Computed values

With r2SCAN+D4, we obtain for α-WB (No. 141) an elastic constant C33 of 632 GPa, an elastic constant C44 of 248 GPa and an elastic constant C66 of 277 GPa.

With BLYP, we obtain for Co3 S4 (No. 227) a spin moment of Co of 1.44 μB.

In the lab, GaTe (C2/m) shows a band gap of 1.66 eV (layered, 300 K). Calculations on monoclinic GaTe (C2/m) (on the r2SCAN+rVV10 structure) with B3LYP (remark: it relaxed far from the starting structure) yield a computed least direct gap of 2.02 eV.

In the lab, Cr2O3 (R-3c) shows a band gap of 3.3 eV (mostly optical). With HSE06+D3, we obtain for α-Cr2O3 a computed band gap of 4.57 eV.

When PdAl (Pm-3m) is measured, a = 3.049 Å (CsCl type, phase stable above 1128 K). With MS2, we obtain for B2 PdAl a lattice constant a of 3.045 Å.

When Tl2SeO4 (Pnma) is measured, the formation enthalpy is -151 kcal/mol (298 K). With vdW-DF2, we obtain for β-K2SO4-type Tl2SeO4 an energy of formation of -0.94 eV per atom.

In the lab, O3 Sb2 (Fd-3m) shows a volume of 17.17 Å³/atom (diffraction). With B3LYP, we obtain for O3 Sb2 (No. 227) a volume of 21.2 Å³ per atom.

Calculations on RTA (RbTiO(AsO4)) with r2SCAN+D3 yield an energy of formation of -2.37 eV per atom.

Measurements on FeOCl (Pmmn) find a band gap of 1.9 eV. Calculations on FeOCl (Pmmn) (on the r2SCAN+U+rVV10 structure) with G0W0 from r2SCAN+U yield a computed band gap of 3.43 eV.

In experiments on ScIr (Pm-3m), the formation enthalpy is -180 kJ/mol (give or take 0.031, by direct synthesis calorimetry). With HSEsol, we obtain for B2 ScIr (No. 221) an energy of formation of -1.21 eV per atom.

As measured, Ga1 Sb1 (F-43m) has a band gap of 0.75 eV (zincblende, 300 K, direct). Calculations on Ga1 Sb1 (at the r2SCAN+rVV10 geometry) with r2SCAN with spin-orbit coupling yield a computed band gap of 0.30 eV.

With SCAN, we obtain for Cs1 H1 O1 (No. 36) a volume of 18.2 Å³ per atom.

Calculations on Ba3 O15 Sr2 Ti5 (No. 12) with r2SCAN+rVV10 yield a volume of 12.3 Å³ per atom.

Calculations on In2 Na2 S6 Si1 (No. 9) with PBEsol yield a lattice constant a of 11.921 Å, a lattice constant b of 7.900 Å, a lattice constant c of 12.214 Å and a cell angle β of 108.27 degrees.

Calculations on Ge1 Li2 O5 Ti1 (No. 129) with r2SCAN+D3 yield a volume of 10.6 Å³ per atom.

Experimentally, BP (F-43m) has a zone-centre TO phonon of 101.7 meV, or 820.3 cm⁻¹ (zincblende, 300 K). Calculations on zinc blende BP (No. 216) with r2SCAN+rVV10 yield a TO phonon at Γ of 822 cm⁻¹.